Simulation summary

Within DFT (PBEsol), AgGa2PTe2 [I-4m2] is found to have a B0 of 58 GPa.

rubidium tantalum selenide (RbTaSe2) [P-6m2] was studied in DFT (PBEsol) (remark: without LO-TO splitting), where its highest-frequency Γ mode without LO–TO splitting equals 264 cm^-1.

Within DFT (PBEsol), Hf2Sn [I4/mcm] is found to have a C33 of 237.4 GPa, a C44 of 75.47 GPa, an unscreened plasma energy averaged over polarisation directions of 3.529 eV, a basal-plane Drude plasma energy ħω_p of 2.740 eV, a c-axis Drude plasma frequency of 4.727 eV and a direction-averaged ρλ of 21.18 10⁻¹⁶ Ω m².

chalcopyrite copper indium sulfide was studied in CAM-B3LYP, where its computed band-gap energy equals 3.82 eV. Experiment gives CuInS2 (I-42d) a band gap of 1.5 eV (optical absorption and thermoreflectance).

Within DFT (r2SCAN), calcium tungsten sulfide (Ca2WS5) [C2] (remark: doubtful: two programs disagree under PBEsol) is found to have a CBM effective mass of 1.77 mₑ.

magnesium zinc sulfide (Mg2Zn5S7) [R3m] was studied in PBEsol+D3(BJ), where its computed minimum direct band gap equals 2.494 eV.

RaSrSTe [R3m] (+3% uniaxial strain along [0001], other dimensions held) was studied in DFT (r2SCAN), where its mean distance to the closest neighbouring atom equals 3.271 Å, its min. Sr–1NN distance equals 3.195 Å and its maximum first-shell Sr–neighbour separation r_max equals 3.360 Å.

Within hybrid DFT (HSE06), the Hg-Ga compound HgGa7 [Fm-3m] is found to have a volume of 19.3 Å³ per atom.

Within DFT (r2SCAN), tungsten phosphide [I41md] is found to have a lowest optical phonon frequency at Γ (imaginary shown as negative) of 114.3 cm^-1, a basal-plane resistivity due to electron-phonon scattering at 300 K of 29.18 μΩ·cm, a phonon-limited resistivity along the c axis at 300 K of 24.13 μΩ·cm, an electron-phonon coupling strength λ of 0.668 and a mean free path of electrons at 300 K of 4.491 nm. As measured, WP (Pnma) has an electron–phonon coupling constant of 0.453 (single crystal, by McMillan's formula, McMillan formula). As measured, WP (orthorhombic MnP-type (B31), Pnma) has a resistivity of 40 μΩ cm (single crystal, 295 K, four-probe resistivity).

Ti3Mo2Zn [P4/mmm] was studied in TPSS, where its density of electronic states g(E) within roughly 0.2 eV on either side of the Fermi level equals 1.197 states/eV per atom.

barium zirconium tungsten oxide (BaZrWO6) [P312] was studied in DFT (r2SCAN), where its CBM effective mass equals 2.31 mₑ.

Within DFT (PBEsol), the Au-Pd-Zn compound AuPd2Zn [I4/mmm] is found to have a C13 of 168.2 GPa, a C33 of 203.8 GPa, a C44 of 79.01 GPa, an unscreened plasma energy averaged over polarisation directions of 6.078 eV, a basal-plane Drude plasma energy ħω_p of 5.546 eV and a c-axis Drude plasma frequency of 7.023 eV.